Calculated properties

Q: What does DFT-LDA give for AlGaTe<sub>2</sub> in Cm, monoclinic (+3% isotropic strain within the (001) plane)?
A: The hole mass (harmonic mean over directions) is 0.179 m_e.

Q: What does DFT (PBEsol) give for BaIn2O4 in P21/m (+1.6% biaxial strain in the (100) plane, other dimensions held) (remark: doubtful)?
A: The hole mass (harmonic mean over directions) is 1.748 m_e.

Task: estimate the EV93 result for GeAt2 in P63mc.
Answer: hole mass (harmonic mean over directions) 1.156 m_e

Q: What does rVV10 give for krypton (Kr) in Fm-3m, cubic (2 GPa) (remark: doubtful)?
A: The hole mass (harmonic mean over directions) is 1.198 m_e.

Q: What does rVV10 give for VS<sub>2</sub>H in R3m, rhombohedral?
A: The hole mass (harmonic mean over directions) is 2.955 m_e, the shear modulus (Hill average) is 31.97 GPa, the Young's modulus (Hill average) is 80.86 GPa, the elastic constant C11 is 205.4 GPa and the elastic constant C12 is 67.24 GPa.

Task: estimate the MN12-L result for RbMg<sub>4</sub>Bi<sub>3</sub> in P4/mmm, tetragonal.
Answer: hole mass (harmonic mean over directions) 0.518 m_e

Q: What does hybrid DFT (HSE06) give for SrHfPb<sub>2</sub>O<sub>6</sub> in F-43m, cubic (remark: doubtful)?
A: The hole mass (harmonic mean over directions) is 0.638 m_e.

Task: estimate the DFT (r2SCAN) result for bismuth oxyselenide (Bi<sub>2</sub>O<sub>2</sub>Se) in I4/mmm, tetragonal (+1.5% strain applied along the [100] axis).
Answer: hole mass (harmonic mean over directions) 0.510 m_e, energy relative to the unstrained cell 1.687 meV/atom and uniaxial stress, positive in tension 1.920 GPa
In experiments on unstrained Bi2O2Se (I4/mmm), the hole mass is 0.3 m_e (single crystal, transverse, ARPES).

Q: What does GLLB-SC give for Ge<sub>3</sub>Cl<sub>4</sub>Br<sub>2</sub> in P-3m1, trigonal (keeping the Sn<sub>3</sub>Cl<sub>4</sub>Br<sub>2</sub> lattice)?
A: The hole mass (harmonic mean over directions) is 1.922 m_e.

Task: estimate the DFT-LDA result for Na4HgP2 in R-3m.
Answer: hole mass (harmonic mean over directions) 0.651 m_e

Task: estimate the WC result for Mg<sub>3</sub>ZnSe<sub>2</sub>Te<sub>2</sub> in Pmm2, orthorhombic (remark: doubtful).
Answer: hole mass (harmonic mean over directions) 0.358 m_e

Task: estimate the DFT (r2SCAN) result for BaGa<sub>4</sub>O<sub>7</sub> in Pmn2<sub>1</sub>, orthorhombic (+0.5% isotropic strain within the (001) plane).
Answer: hole mass (harmonic mean over directions) 1.655 m_e, energy relative to the unstrained cell 0.091 meV/atom and mean in-plane stress, positive in tension 0.444 GPa

Task: estimate the hybrid DFT (HSE06) result for a sheet of indium(III) chloride (InCl<sub>3</sub>) (keeping the InBr<sub>3</sub> lattice) (remark: doubtful).
Answer: hole mass (harmonic mean over directions) 5.879 m_e

Q: What does DFT (PBEsol) give for Ge<sub>7</sub>S<sub>2</sub>SeTe<sub>4</sub> in R3m, rhombohedral ((0001) biaxial strain, ε<sub>∥</sub> = +1.6%, ε<sub>⊥</sub> = 0) (remark: doubtful)?
A: The hole mass (harmonic mean over directions) is 0.434 m_e.

Task: estimate the r2SCAN+D3(BJ) result for C<sub>38</sub>H<sub>52</sub>N<sub>2</sub>Te<sub>2</sub> in P-1, triclinic.
Answer: hole mass (harmonic mean over directions) 2.182 m_e

Task: estimate the DFT (PBEsol) result for Sr<sub>2</sub>LaTaO<sub>6</sub> in C2/m, monoclinic (-1% isotropic strain within the (001) plane).
Answer: hole mass (harmonic mean over directions) 3.039 m_e, energy relative to the unstrained cell 1.714 meV/atom and mean in-plane stress, positive in tension -1.723 GPa

Task: estimate the DFT (r2SCAN) result for Ba<sub>3</sub>HfTi<sub>2</sub>O<sub>9</sub> in Amm2, orthorhombic (-1.5% isotropic strain within the (010) plane).
Answer: hole mass (harmonic mean over directions) 1.298 m_e and mean in-plane stress, positive in tension -5.357 GPa

Task: estimate the r2SCAN+D4 result for montroydite (mercuric oxide) in Pnma, orthorhombic (-2.4% strain applied along the [010] axis).
Answer: hole mass (harmonic mean over directions) 1.238 m_e, median energy of the optical transitions 5.710 eV, energy relative to the unstrained cell 1.760 meV/atom and uniaxial stress, positive in tension -1.216 GPa

Q: What does DFT (PBEsol) give for K<sub>5</sub>CuAs<sub>2</sub> in R-3m, rhombohedral (remark: doubtful)?
A: The hole mass (harmonic mean over directions) is 3.083 m_e.

Q: What does DFT (r2SCAN) give for PbSi<sub>4</sub>O<sub>9</sub> in C2, monoclinic (remark: doubtful)?
A: The hole mass (harmonic mean over directions) is 2.543 m_e.

Task: estimate the GFN1-xTB (tight binding) result for zirconium trisulfide (ZrS<sub>3</sub>) in Cmcm, orthorhombic (uniaxial [001] strain of +1.5%, laterally clamped) (remark: doubtful: it relaxed to a cell whose proportions differ from the given one's by over 8%).
Answer: hole mass (harmonic mean over directions) 2.116 m_e, energy relative to the unstrained cell 1.530 meV/atom and uniaxial stress, positive in tension 1.696 GPa
Experiment gives unstrained ZrS3 (P21/m) a hole mass of 0.49 m_e (along a, nano-ARPES).

Q: What does DFT (PBEsol) give for Sr<sub>2</sub>GaNbO<sub>6</sub> in I4/m, tetragonal (remark: doubtful: two programs disagree under PBEsol)?
A: The hole mass (harmonic mean over directions) is 1.531 m_e.

Task: estimate the SOGGA result for AgCuAl2S4 in I-42m.
Answer: hole mass (harmonic mean over directions) 0.530 m_e

Task: estimate the optB88-vdW result for SrMg<sub>2</sub>Te<sub>3</sub> in P-3m1, trigonal.
Answer: hole mass (harmonic mean over directions) 0.298 m_e